Computed values

When CsBa6TiRu4O18 [P3m1] is calculated with r2SCAN+rVV10, the crystal density is 6.29 g/cm^3 and the cohesion energy is 5.59 eV/atom.
When CaFe2WSb(PO4)6 [P1] is calculated with r2SCAN+U, the bulk modulus B<sub>0</sub> is 67 GPa.
We ran DFT-r2SCAN on the (001) surface of Ge9Sb2 [Pmma] and found that its E<sub>ad</sub> (intact H<sub>2</sub>O, r2SCAN) is -0.35 eV.
When CsLi<sub>2</sub>Bi [No. 166] is calculated with r2SCAN+rVV10, the modulus of rigidity is 6 GPa and the Young's modulus E is 15 GPa.
We ran DFT-r2SCAN on FePt<sub>2</sub>Hg [No. 123] and found that its crystal density is 16.83 g/cm^3, its ΔE vs. competing phases is 65 meV/atom, its cohesion energy is 4.32 eV/atom and its DOS at the Fermi level is 0.36 per eV per atom.
When Al<sub>28</sub>SiC<sub>20</sub> [No. 12] is calculated with DFT-r2SCAN, the crystal density is 2.95 g/cm^3, the cohesion energy is 5.44 eV/atom and the DOS at the Fermi level is 0.019 per eV per atom.
We ran DFT-r2SCAN on W<sub>3</sub>BC(023) surface [No. 63] and found that its electron work function is 4.9 eV.
When Bi<sub>2</sub>Zr<sub>5</sub>O<sub>13</sub> [No. 14] is calculated with DFT-HSE06, the computed minimum direct band gap is 3.64 eV.
When Ta14S29 [P1] is calculated with r2SCAN+rVV10, the volume is 20 Å³/atom.
When Sr<sub>4</sub>Zr<sub>2</sub>TiO<sub>8</sub>Se<sub>2</sub>(001) surface [No. 7] is calculated with DFT-r2SCAN, the specific surface energy is 1.0 J m⁻².
When LiSrCaMg2ScN4 [P21/m] is calculated with DFT-HSE06, the computed minimum direct band gap is 3.28 eV and the computed fundamental gap including spin–orbit effects is 3.25 eV.
We ran DFT-r2SCAN on RhAl [No. 198] and found that its net transport spin polarization along the majority-spin direction is 0.00 %, its min. plasma freq. over all directions is 1.36 eV, its largest plasma energy ħω_p along any direction is 1.36 eV, its ρ × λ is 96.5 10⁻¹⁶ Ω m², its resistivity–mean free path product along the most favorable axis is 96.5 10⁻¹⁶ Ω m² and its ρλ along the worst axis is 96.5 10⁻¹⁶ Ω m².
When K<sub>2</sub>PdSi<sub>5</sub>S<sub>12</sub> [No. 12] is calculated with DFT-r2SCAN, the volume is 28 Å³/atom.
When SiS<sub>2</sub> [No. 122] is calculated with DFT-r2SCAN, the computed band gap E<sub>g</sub> is 3.3 eV.
We ran DFT-r2SCAN on CmC<sub>2</sub> [No. 63] and found that its modulus of rigidity is 87 GPa and its Young's modulus E is 220 GPa.
We ran DFT-r2SCAN on Hf<sub>2</sub>CN [No. 166] and found that its elongation of the Wulff shape is 1, its ECS flatness is 1, its Wulff area fraction of the main facet family is 99 %, its average surface energy of the equilibrium crystal shape is 1.74 J m⁻², its E<sub>form</sub> (5 nm NP) is -1.365 eV/atom and its equilibrium morphology sphericity is 0.81.
We ran DFT-r2SCAN on Pb<sub>2</sub>YSbO<sub>6</sub> [No. 146] and found that its volume is 15 Å³/atom. Experimentally, Pb2YSbO6 (C2/c) has a volume of 14.33 Å³/atom (300 K, diffraction).
When PrNi<sub>7</sub>(20-1) surface [No. 12] is calculated with RPBE, the DFT-RPBE adsorption energy E<sub>ads</sub> of C is 1.57 eV, the DFT-RPBE adsorption energy E<sub>ads</sub> of O is -0.78 eV and the ΔE_C* − ΔE_O* (RPBE) is 2.35 eV.
When BaPdAs(110) surface [No. 198] (slab: large) is calculated with DFT-r2SCAN, the E<sub>ads</sub>(H) from r2SCAN is -0.39 eV, the CO adsorption energy (r2SCAN) is -1.49 eV and the atomic hydrogen adsorption energy minus CO adsorption energy from the r²SCAN meta-GGA is 1.10 eV.
We ran r2SCAN+rVV10 on WONH(0001) surface [No. 156] (remark: may be polar) and found that its specific surface energy is 0.9 J m⁻².
We ran r2SCAN+rVV10 on ordered Hg<sub>0.8</sub>Cd<sub>0.2</sub>Te [No. 82] and found that its net magnetic moment μ is 0.0 Bohr magnetons per atom.
We ran r2SCAN+rVV10 on Sr(NO<sub>3</sub>)<sub>2</sub> [No. 14] and found that its net magnetic moment μ is 0.0 Bohr magnetons per atom.
We ran r2SCAN+U on FeMo(BO<sub>3</sub>)<sub>2</sub> [No. 148] and found that its computed band gap E<sub>g</sub> is 1.6 eV.
When Rb<sub>2</sub>SrSb<sub>4</sub>O<sub>12</sub> [No. 148] is calculated with DFT-HSE06, the computed band gap E<sub>g</sub> is 4.7 eV.
When ScGa<sub>3</sub>O<sub>6</sub> [No. 11] is calculated with DFT-HSE06, the computed minimum direct band gap is 4.67 eV and the computed fundamental gap including spin–orbit effects is 4.67 eV.
When Ta<sub>2</sub>Ir<sub>2</sub>GaSb [No. 122] is calculated with r2SCAN+rVV10, the modulus of rigidity is 84 GPa and the Young's modulus E is 222 GPa.
When FeCo2Ni2Zn [P4/mmm] (elements: metals) is calculated with DFT-r2SCAN, the lowest formation energy of an A<sub>B</sub> + B<sub>A</sub> antisite defect pair is 0.13 eV.
When HfTi<sub>2</sub>O<sub>6</sub> [No. 70] is calculated with r2SCAN+rVV10, the volume is 12 Å³/atom.
When Ra(NO<sub>3</sub>)<sub>2</sub> [No. 2] is calculated with r2SCAN+rVV10, the computed band gap E<sub>g</sub> is 3.6 eV.
When Cu<sub>3</sub>Sc<sub>2</sub>AlO<sub>6</sub> [No. 12] is calculated with DFT-r2SCAN, the net magnetic moment μ is 0.0 Bohr magnetons per atom.
We ran DFT-r2SCAN on L10 CoNi and found that its modulus of rigidity is 91 GPa and its Young's modulus E is 240 GPa. In the lab, CoNi (fcc, Fm-3m) shows a shear modulus of 69.6 GPa and a Young's modulus of 183.4 GPa (tensile test).
We ran DFT-HSE06 on SrGeTeO6 [P312] and found that its computed minimum direct band gap is 5.32 eV and its computed fundamental gap including spin–orbit effects is 5.13 eV.